Computed values

MgCd2ZnSe4 (space group P3m1, no. 156)
functional: GGA-PBEsol
lattice constant a: 4.192 Å
lattice constant c: 13.78 Å
density: 4.992 g/cm³
mean distance to the nearest neighbour: 2.541 Å

W3MoSe2Te6 (space group Pm, no. 6), biaxial ε∥ = -0.5%, (001) plane
functional: PBE+D3(BJ)
density of states within about 0.4 eV of the Fermi level: 0.287 states/eV per atom
energy relative to the unstrained cell: 0.627 meV/atom
mean in-plane stress, positive in tension: -0.827 GPa

monoclinic indium germanate, P = 3 GPa
functional: HSE06@PBE
calculated band gap: 3.89 eV
measured: In2Ge2O7 (C2/m) at ambient pressure: band gap 4.43 eV

Pb5C4Ge (space group R3m, no. 160), P = 1 GPa
functional: GGA-PBEsol
change in volume: -1.297 %

Li2GeO3 (space group Cmc21), -1.6% biaxial strain in the (001) plane
functional: PET-MAD-S 1.6 (machine-learned potential)
energy relative to the unstrained cell: 2.654 meV/atom
mean in-plane stress, positive in tension: -2.617 GPa

iron (space group Fm-3m, no. 225)
functional: r²SCAN
remark: doubtful
volume: 9.9 Å³ per atom
measured: Fe (Im-3m): volume 11.64 Å³/atom (10 K, diffraction)

TiVO4 (space group Cm, no. 8), biaxial ε∥ = -1.2%, (010) plane
functional: MACE-MPA-0 (machine-learned potential)
volume: 12.0 Å³ per atom

NaHTeO4 (space group P21/c), on the lattice of NaHSeO4
functional: HSE06@PBE
calculated smallest direct gap: 4.328 eV

Na2Ti2Sb2O (space group I4/mmm), -1.2% biaxial strain in the (001) plane
functional: GGA-PBE
strain normal to the (001) plane: 1.312 %

Cs2BiSbTe4 (space group C2/m)
functional: GGA-PBEsol
energy of formation: -0.57 eV per atom

TiTaRuAl (space group F-43m, no. 216), P = 2 GPa
functional: GGA-PBE
density of states within about 0.2 eV of the Fermi level: 1.354 states/eV per atom
mean Fermi velocity: 2.414 10⁵ m/s

tin selenide, freestanding sheet
functional: GGA-PBE
calculated smallest direct gap: 1.014 eV

Hf2SSe3 (space group P3m1, no. 156), biaxial ε∥ = -1%, (0001) plane
functional: LDA
volume: 22.2 Å³ per atom

WC-type vanadium nitride (space group P-6m2, no. 187), uniaxial strain ∥ [1-100]: +3%, transverse dimensions constant
functional: SevenNet-l3i5 (machine-learned potential)
lowest optical phonon at the zone centre (negative if imaginary): 418.5 cm⁻¹

hafnium titanate (space group C2/m, no. 12), +1.5% uniaxial strain parallel to [010]
functional: SevenNet-0 (machine-learned potential)
energy relative to the unstrained cell: 1.973 meV/atom
uniaxial stress, positive in tension: 3.256 GPa

stannite Cu2HgGeS4 (space group I-42m)
functional: SevenNet-l3i5 (machine-learned potential)
volume: 20.5 Å³ per atom
measured: volume 19.84 Å³/atom (diffraction)

Sr2BiTaO6 (space group P21/c, no. 14)
functional: r²SCAN
volume: 14.9 Å³ per atom

Co2NiCu2 (space group Imm2, no. 44), biaxial ε∥ = +1%, (010) plane
functional: GGA-PBEsol
longest distance from Cu to its first shell of neighbours: 2.502 Å
strain normal to the (010) plane: -1.292 %

NaLiNb2O6 (space group R3, no. 146), P = 3 GPa
functional: GGA-PBE
volume: 11.6 Å³ per atom

InSbSeTe2, freestanding sheet, in the unit cell of BiSbSeTe2
functional: GGA-PBE
calculated band gap: 0.38 eV

Sr3ZrTi2O9 (space group P-3m1, no. 164), +1.5% equibiaxial strain in (11-20), other strain components zero
functional: PET-OMAD-S (machine-learned potential)
energy relative to the unstrained cell: 6.611 meV/atom
mean in-plane stress, positive in tension: 5.448 GPa

CsLaS2 (space group R-3m), +4.5% shear strain between [0001] and [1-100]
functional: r²SCAN
calculated band gap: 2.83 eV

cubic lead titanate (space group Pm-3m, no. 221), starting symmetry: Pmmm
functional: GGA-PBEsol
calculated band gap: 1.61 eV

AuCuI2 (space group P3m1, no. 156)
functional: GGA-PBE
hole mass (harmonic mean over directions): 0.217 m_e

Sn2OF2 (space group C2/m, no. 12), -1.5% uniaxial strain parallel to [001]
functional: LDA
remark: doubtful: the k-points may have missed a band edge, or a crossing of bands
hole mass (harmonic mean over directions): 0.859 m_e

Ga2SeS (space group P63mc, no. 186), biaxial ε∥ = -0.5%, (0001) plane
functional: r2SCAN+D4
volume: 23.0 Å³ per atom

CSi3 (space group P3m1, no. 156), +1.2% uniaxial strain parallel to [0001]
functional: GGA-PBE
density of states within about 0.2 eV of the Fermi level: 0.223 states/eV per atom
mean Fermi velocity: 5.183 10⁵ m/s
uniaxial stress, positive in tension: 3.001 GPa

H2TeO3 (space group P1)
functional: GW (G₀W₀@PBE)
calculated band gap: 5.16 eV

Pb2Ti2P3Cl3 (space group P-6m2), at 1 GPa
functional: GGA-PBE
change in volume: -2.201 %

hcp Ir (space group P63/mmc)
functional: MEAM (force field)
volume: 14.2 Å³ per atom
measured: Ir (Fm-3m): volume 14.15 Å³/atom (diffraction)

HfZr3O8 (space group Amm2, no. 38), +1.5% uniaxial strain parallel to [010]
functional: GGA-PBE
lattice constant a: 3.584 Å
lattice constant b: 7.340 Å
lattice constant c: 10.53 Å
density: 6.952 g/cm³
mean distance to the nearest neighbour: 2.075 Å
shortest distance from Hf to its first shell of neighbours: 2.063 Å

chalcopyrite magnesium silicon phosphide
functional: GGA-PBE
mean electron mass: 0.36 electron masses